Calculated properties

We ran DFT (PBEsol) on ZrSiC2 in P63mc and found that its E_f is 0.00 eV atom⁻¹.
We ran EAM (force field) on MoW in Cmmm (+2.4% biaxial strain in the (100) plane) and found that its softest optical mode frequency at q = 0 (negative if unstable) is 141.9 cm^-1.
When SnNiZr half-Heusler (+1% biaxial strain in the (001) plane) is calculated with DFT (PBEsol) (remark: without LO-TO splitting), the ω_max(Γ) is 226 cm^-1.
We ran DFT-LDA on TiMoSeS in P3m1 and found that its mean density of states in a window of roughly ±0.2 eV centred on E_F is 0.664 states/eV per atom and its Fermi-surface average of v_F is 3.918 10⁵ m/s.
When α-Sn in Fd-3m is calculated with DFT (r2SCAN), the atomic volume is 35.4 A^3/atom. Experimentally, Sn (Fd-3m) has a volume of 34.19 Å³/atom (diffraction).
When Ga7CCl12 in R-3 is calculated with DFT-LDA, the mean density of states in a window of roughly ±0.4 eV centred on E_F is 0.154 states/eV per atom.
When InP in P63mc (on the lattice of InAs) is calculated with DFT (PBEsol), the bulk modulus B_0 is 39 GPa. Experiment gives unstrained InP (cubic, F-43m) a bulk modulus of 71 GPa.
When InScN2 in P-4m2 is calculated with PET-MAD-S 1.6+D3(BJ) (machine-learned potential), the atomic volume is 15.0 A^3/atom.